DFT results

Within HSE06+D3, epsilon-InSe (uniaxially strained by -2% along [0001]) is found to have a theoretical direct gap E_g,dir of 1.053 eV. Measurements on unstrained InSe (P-6m2) find a band gap of 1.31 eV (4 K, near-band-edge photoluminescence peak). NbTi₅C₆ (space group P3̄m1) was studied in DFT (r2SCAN), where its V/N equals 10 Å³ per atom. PoGa₂S₄ (space group I4/m) (+1.2% (001) biaxial strain) was studied in DFT (r2SCAN), where its lowest zone-center optical phonon frequency (negative if imaginary) equals 92.29 cm^-1, its mean electronic dielectric constant ε_∞ equals 6.449, its long-wavelength refractive index n_∞ averaged over polarisation directions equals 2.540 and its birefringence (n_e − n_o) equals -0.367. Hf₂GaSb₃ (space group P4̄m2) was studied in PET-OMAD-S (machine-learned potential) (remark: without LO-TO splitting), where its highest Γ-point phonon frequency equals 197 cm^-1. ordered Ta₀.₅Nb₀.₅Co₂Al₃ (space group I4/mmm) was studied in PET-OMat-S (machine-learned potential) (remark: without LO-TO splitting), where its highest Γ-point phonon frequency equals 376 cm^-1. Ca2AgGaTe4 (space group I-42m) was studied in DFT (r2SCAN), where its lowest zone-center optical phonon frequency (negative if imaginary) equals 29.44 cm^-1. Within DFT (r2SCAN), rhombohedral BiAlO₃ (space group R3c) is found to have a single-crystal elastic constant C33 of 247.6 GPa, a single-crystal elastic constant C44 of 61.74 GPa, a Poisson's ratio (Hill) of 0.266, a longitudinal acoustic velocity (polycrystalline average) of 5.344 km s⁻¹, a transverse sound velocity v_t of the polycrystalline aggregate of 3.019 km s⁻¹ and a Debye temperature (elastic) of 448.4 K. Within DFT (PBEsol), In₂Al₅P₃Bi₄ (space group R3m) is found to have a V/N of 28 Å³ per atom. Cu₂HgSnSe₂Te₂ (space group Fmm2) was studied in DFT (PBEsol), where its E_f equals -0.2 eV/atom. MoO3 (space group P63) was studied in hybrid DFT (HSE06), where its theoretical direct gap E_g,dir equals 4.068 eV. Experimentally, MoO3 (orthorhombic alpha-MoO3, Pnma) has a smallest direct gap of 3.2 eV (nanostructure, diffuse reflectance spectroscopy). Within hybrid DFT (HSE06), YCuGe (space group P6₃mc) is found to have a theoretical VBM–CBM gap of 0.0 eV. Cs₅AgO₂Te (space group P4/mmm) was studied in GAM, where its single-crystal elastic constant C44 equals 4.82 GPa, its Poisson's ratio (Hill) equals 0.329, its longitudinal acoustic velocity (polycrystalline average) equals 2.408 km s⁻¹, its transverse sound velocity v_t of the polycrystalline aggregate equals 1.217 km s⁻¹ and its Debye temperature (elastic) equals 116.0 K. LiLa₂AuO₂Te₂ (space group P4̄m2) (+0.75% (001) biaxial strain) was studied in HISS, where its V/N equals 22 Å³ per atom. Within DFT (r2SCAN), MgLi2SiTe4 (space group I-42m) (+1% uniaxial strain along [100]) is found to have a lowest zone-center optical phonon frequency (negative if imaginary) of 51.18 cm^-1, a mean electronic dielectric constant ε_∞ of 5.618 and a long-wavelength refractive index n_∞ averaged over polarisation directions of 2.370. wurtzite GeC (space group P63mc) was studied in PET-MAD-S 1.6 (machine-learned potential), where its V/N equals 12 Å³ per atom. Na₂Pd₃O₄ (space group Immm) (uniaxially strained by +2% along [001]) was studied in DFT (PBEsol), where its theoretical VBM–CBM gap equals 0.4 eV. Within DFT (PBEsol), MoPt₃ (space group Pmmn) (-0.8% (100) biaxial strain) (remark: without LO-TO splitting) is found to have a highest Γ-point phonon frequency of 204 cm^-1. Within N12, YPt₂Cu (space group P4/mmm) is found to have a lowest zone-center optical phonon frequency (negative if imaginary) of 101.9 cm^-1. BaB₂ZrO₆ (space group R3̄) was studied in DFT (r2SCAN), where its E_f equals -3.2 eV/atom. Within PET-OMAD-S (machine-learned potential), PbZnSeTe (space group Cc) (on the lattice of CdZnSeTe) is found to have a lowest zone-center optical phonon frequency (negative if imaginary) of 19.10 cm^-1. Within hybrid DFT (HSE06), Ti₄N₃O (space group Cmmm) (at the lattice parameters of Zr₄N₃O) is found to have a near-Fermi-level density of states (DOS, window half-width ≈ 0.2 eV) of 0.330 states/eV per atom. Within DFT (PBEsol), Bi₂O₂S (space group P3̄m1) (remark: without LO-TO splitting) is found to have a highest Γ-point phonon frequency of 377 cm^-1. Within hybrid DFT (HSE06), TaNb₂Al₉ (space group Fmmm) is found to have a near-Fermi-level density of states (DOS, window half-width ≈ 0.4 eV) of 0.118 states/eV per atom. Within hybrid DFT (HSE06), ordered BeCd₀.₅Hg₀.₅Te₂ (space group I4̄) is found to have a V/N of 28 Å³ per atom.